| Compound | Symmetry | System | Theory | Remark | Result | observed |
|---|---|---|---|---|---|---|
| orthorhombic BaAg₂ZnSi | Imm2 | - | HSE06 | - | density of states within about 0.4 eV of the Fermi level 0.284 states/eV per atom | - |
| TaRhAu | I4mm | - | mBEEF | - | density of states within about 0.4 eV of the Fermi level 0.507 states/eV per atom | - |
| hexagonal Sc₂Al | P6₃/mmc | - | LDA | - | density of states within about 0.4 eV of the Fermi level 1.129 states/eV per atom | - |
| δ-Pd₂Al₃ | P-3m1 | - | r²SCAN | - | density of states within about 0.4 eV of the Fermi level 0.219 states/eV per atom | - |
| cubic TaC | - | - | LDA | - | density of states within about 0.4 eV of the Fermi level 0.307 states/eV per atom | - |
| hexagonal Nb₂Ta₂AlGa | P-6m2 | 1 + 1 superlattice | WC | - | density of states within about 0.4 eV of the Fermi level 0.741 states/eV per atom | - |
| cubic Cu₃FeSe₄ | P-43m | - | AM05 | - | density of states within about 0.4 eV of the Fermi level 0.448 states/eV per atom; spin polarisation near the Fermi level 61.70 %; largest spin moment on one atom 2.618 μB | - |
| trigonal VSe₂ | P-3m1 | - | LDA | not the ground state; doubtful | density of states within about 0.4 eV of the Fermi level 0.680 states/eV per atom | - |
| tetragonal LaNiSiN | P4/nmm | - | r2SCAN-L | - | density of states within about 0.4 eV of the Fermi level 0.455 states/eV per atom | - |
| monoclinic NaLiTi₂S₄ | P2/m | 1 + 1 superlattice | HISS | - | density of states within about 0.4 eV of the Fermi level 0.383 states/eV per atom | - |
| AuAlZn | P4/mmm | 4 + 4 superlattice | optPBE-vdW | - | density of states within about 0.4 eV of the Fermi level 0.335 states/eV per atom | - |
| Heusler TiCo₂Sn | Fm-3m | - | PBEsol | - | density of states within about 0.4 eV of the Fermi level 0.551 states/eV per atom; spin polarisation near the Fermi level 0.49 %; largest spin moment on one atom 1.031 μB | ordered moment 1.03 μB (for Co, Moment per Co) |
| trigonal PdNiIn₂Bi | P3m1 | - | PBEsol | - | density of states within about 0.4 eV of the Fermi level 0.488 states/eV per atom | - |
| tetragonal Y₂CuInC | P4/mmm | - | PBEsol | - | density of states within about 0.4 eV of the Fermi level 0.703 states/eV per atom | - |
| monoclinic Pt₃PdCoNiSi₆ | Pm | - | r²SCAN | - | density of states within about 0.4 eV of the Fermi level 0.151 states/eV per atom | - |
| Nb2AgRuIr2Cu2 | Pmmm | 2 + 2 superlattice | r²SCAN | - | density of states within about 0.4 eV of the Fermi level 0.632 states/eV per atom | - |
| LaAlY2Ag4 | P4/mmm | 1 + 1 superlattice | rSCAN | - | density of states within about 0.4 eV of the Fermi level 0.695 states/eV per atom | - |
| rutile NbO₂ | P4₂/mnm | - | LDA (VWN) | - | density of states within about 0.4 eV of the Fermi level 0.469 states/eV per atom | - |
| FePd2Ag | P4/mmm | - | v2-sregTM | - | density of states within about 0.4 eV of the Fermi level 0.642 states/eV per atom; spin polarisation near the Fermi level -54.41 %; largest spin moment on one atom 3.073 μB | - |
| tetragonal SrLaAu₄Sn₄ | P4/nmm | 2 + 2 superlattice | PBEsol | - | density of states within about 0.4 eV of the Fermi level 0.397 states/eV per atom | - |
| Gd2Ni2SnGe | P-6m2 | 1 + 1 superlattice | PBEsol | - | density of states within about 0.4 eV of the Fermi level 0.719 states/eV per atom; spin polarisation near the Fermi level -4.12 %; largest spin moment on one atom 6.788 μB | - |
| tetragonal TaNb₃Co₂Ni₂ | I4mm | 1 + 1 superlattice | N12 | - | density of states within about 0.4 eV of the Fermi level 0.870 states/eV per atom | - |
| orthorhombic OsRuAl₄ | Pmc2₁ | 1 + 1 superlattice | TASK | - | density of states within about 0.4 eV of the Fermi level 0.336 states/eV per atom | - |
| tetragonal Pd₄Ag₂ZnHg | P4/mmm | 1 + 1 superlattice | HSE12s | doubtful: it relaxed to a cell whose proportions differ from the given one's by over 8% | density of states within about 0.4 eV of the Fermi level 0.215 states/eV per atom | - |